We ran AM05 on the (0001) surface of YF$_{3}$ (P$\bar{3}$c1) (6.9 Å film) and found that its calculated band-gap energy is 7.3 eV.

When Nb$_{3}$Rh$_{7}$ (C2/m) is calculated with OFR2, the N(E) within ~0.2 eV of E$_{F}$ is 0.710 states/eV per atom.

When Rb$_{3}$K$_{5}$Pd$_{4}$S$_{4}$Se$_{4}$ (P1) is calculated with DFT-PBEsol, the formation energy per atom is -0.9 eV atom⁻¹.

We ran DFT-PBEsol on Fr3K2AgP2 (R-3m) (remark: doubtful) and found that its average electronic part of the relative permittivity is 7.658 and its polarization-averaged long-wavelength refractive index is 2.767.

When Pb substituting for Ga in ZrAuGa (Pnma) (1 in 8) is calculated with WC (remark: doubtful: it includes the strain energy of another functional's geometry), the energy of substitution is 1.6 eV.

We ran HSE12 on a (110) film of La3RhAu (about 12 Å thick (on the ordered crystal's own axes), with Lu for the outermost La) and found that its calculated band-gap energy is 0.0 eV.

When a neutral vacant B site ($\mathrm{Va_{B}}$) (next to 2 N) in B$_{3}$NPAs (Cm) (24-atom cell) is calculated with HISS, the N(E) within ~0.4 eV of E$_{F}$ is 0.104 states/eV per atom.

We ran DFT-r2SCAN on Zr$_{4}$Au$_{4}$Al$_{3}$Ga (P$\bar{4}$3m) and found that its electron effective mass m* is 0.42 m₀.

We ran DFT (LDA) on Ba$_{4}$Sb$_{3}$ (I$\bar{4}$3d) and found that its N(E) within ~0.4 eV of E$_{F}$ is 0.972 states/eV per atom.

When the (110) surface of Fr$_{2}$Se (Fm$\bar{3}$m) (6.0 Å film) is calculated with GAM, the specific surface energy is 0.1 J/m².

We ran optB88-vdW on a neutral vacant N site ($\mathrm{Va_{N}}$) (next to 1 Al, 4 Sc and 1 Y) in YSc$_{2}$AlN$_{4}$ (Cmmm) (32-atom cell) and found that its calculated largest energy gap near the Fermi level is 0.334 eV and its calculated ε(lowest unoccupied) − ε(highest occupied) is 0.000 eV.

We ran rVV10 on TiV$_{2}$Se$_{6}$ (C2/m) and found that its mean interlayer spacing ⟨d⟩ is 6.328 angstrom.

We ran r2SCAN+D3(BJ)-ATM on the (101) surface of MgSc$_{2}$Ge$_{2}$ (P4/mbm) (12.0 Å film) and found that its N(E) within ~0.2 eV of E$_{F}$ is 0.416 states/eV per atom.

We ran DFT-PBEsol on a (100) surface slab of LaAu$_{3}$Al$_{3}$ (about 9 Å thick (on the ordered crystal's own axes)) and found that its a-axis length is 7.041 angstrom, its unit cell dimension b is 8.611 angstrom, its ⟨d$_{NN}$⟩ is 2.638 angstrom and its thickness excluding van der Waals radii is 6.838 angstrom.

When Sn2GeSSe5 (P3m1) is calculated with r2SCAN+D3(BJ), the a-axis length is 3.726 angstrom and the c lattice constant is 18.49 angstrom.

When the (010) surface of Ag2GaS3 (Cc) (17.9 Å film) is calculated with DFT-PBEsol, the electron work function is 6.0 eV.

When Sn4S2OSe3Te2 (Pm) is calculated with DFT-PBEsol, the N(E) within ~0.4 eV of E$_{F}$ is 0.247 states/eV per atom.

We ran DFT-PBEsol on Ca$_{2}$RuIrO$_{6}$ (C2/m) and found that its calculated band-gap energy is 0.0 eV.

When Sb substituting for Ti in TiCr2 (Fd-3m) (1 in 8) is calculated with DFT-r2SCAN, the a-axis length is 6.836 angstrom, the mean dopant–neighbour distance over the 16 closest atoms is 2.882 angstrom and the change in average atomic volume is 0.567 %.

We ran OFR2 on V$_{2}$Ru (P$\bar{3}$m1) and found that its N(E) within ~0.2 eV of E$_{F}$ is 0.755 states/eV per atom and its ⟨v$_{F}$⟩ is 4.150 10⁵ m/s.

We ran MS0 on a sheet of GeI2 (P63mc) (4 layers) and found that its hole effective mass m$_{h}$* harmonically averaged over directions is 1.339 m₀.

We ran rev-vdW-DF2 on HfTa$_{2}$Pt$_{2}$S$_{10}$ (P$\bar{1}$) and found that its N(E) within ~0.4 eV of E$_{F}$ is 0.290 states/eV per atom.

When a free-standing 2D crystal of ZrSe$_{2}$ (R$\bar{3}$m) (4 layers) is calculated with TASK, the ionization potential is 6.1 eV. Measurements on ZrSe2 (P-3m1) find an ionisation energy of 6.12 eV (single crystal, (001) face, photoemission).

When a neutral vacant Cd site ($\mathrm{Va_{Cd}}$) (site 4 of 5) in Cd$_{5}$Zn$_{2}$STe$_{6}$ (P1) (28-atom cell) is calculated with DFT-HSE06 (remark: doubtful: the run may have ended in a false, metastable or unconverged electronic or spin state), the calculated ε(lowest unoccupied) − ε(highest occupied) is 0.000 eV.